DFT results

HSE06 gives tetragonal NbSiAs [P4/nmm] a mean atomic volume of 16 Å³ per atom. As measured, it has a volume of 16.04 Å³/atom (diffraction).
HSE06 gives Sn2CSi5 [P-42m] a lowest optical-branch frequency at the BZ center (negative for an imaginary mode) of 88.73 1/cm.
PET-OMat-S (machine-learned potential) gives GaPTe2 [R-3m] (remark: without LO-TO splitting) a highest Γ-point phonon frequency of 200 1/cm.
mBEEF predicts that tetragonal AuIn<sub>2</sub>Sn [I-4m2] (remark: doubtful: it includes the strain energy of another functional's geometry) has a formation energy per atom of 0.0 eV/atom.
evGW0@r²SCAN predicts that trigonal magnesium orthosilicate [P-3m1] ((0001) plane strained biaxially by +1.5%) has a theoretical energy band gap of 7.9 eV. When unstrained Mg2SiO4 (Pnma) is measured, the optical gap is 8.4 eV (optical absorption and reflectivity).
PBEsol gives cubic RuAgGaAl [F-43m] (remark: without LO-TO splitting) a highest Γ-point phonon frequency of 264 1/cm.
PET-OMat-S (machine-learned potential) gives cubic PdCu<sub>7</sub> [Fm-3m] a lowest optical-branch frequency at the BZ center (negative for an imaginary mode) of 98.15 1/cm.
B1WC predicts that Cs2CaCd2S4 [C2/m] (on the lattice of Cs2CaCd2Se4) has a theoretical energy band gap of 2.8 eV.
PET-OMAD-S (machine-learned potential) predicts that monoclinic BaLaTe<sub>2</sub> [C2/m] has a mean atomic volume of 36 Å³ per atom.
r2SCAN gives monoclinic ScMo<sub>5</sub> [C2/m] a shortest bond length from Mo to its first coordination sphere of 2.632 Å and a first-shell Mo bond distance (max.) of 3.340 Å.
PBEsol gives tetragonal W<sub>3</sub>Si<sub>2</sub> [P4/mbm] a formation energy per atom of 0.0 eV/atom.
r2SCAN predicts that monoclinic Y<sub>6</sub>AsPS<sub>4</sub> [C2/m] has a DOS within ~0.4 eV of E<sub>F</sub> of 0.364 states/eV per atom, an ω<sub>max</sub>(Γ) of the simulation cell of 310.8 1/cm and a mixing energy relative to Y<sub>3</sub>AsS<sub>2</sub> and Y<sub>3</sub>PS<sub>2</sub> in the P-3m1 structure of 0.835 meV atom⁻¹.
rev-vdW-DF2 gives tetragonal HfPdGe<sub>2</sub> [P4/mmm] (remark: without LO-TO splitting) a highest Γ-point phonon frequency of 203 1/cm.
LDA gives rocksalt zirconium carbide [Fm-3m] ((110) plane strained biaxially by -3%) a DOS within ~0.2 eV of E<sub>F</sub> of 0.144 states/eV per atom, an E<sub>strain</sub> of 40.13 meV atom⁻¹ and a half-trace of the in-plane stress tensor (compression negative) of -17.84 GPa.
PBEsol gives rhombohedral PdRuF<sub>6</sub> [R-3] ((0001) plane strained biaxially by -0.5%) (remark: doubtful: a reported test of magnetic order or of stability may not show what is said of it) a maximum local spin moment of 1.043 Bohr magnetons.
HSE06 predicts that rhombohedral Na<sub>3</sub>WO<sub>3</sub>F<sub>3</sub> [R3] (remark: without LO-TO splitting) has a highest Γ-point phonon frequency of 957 1/cm.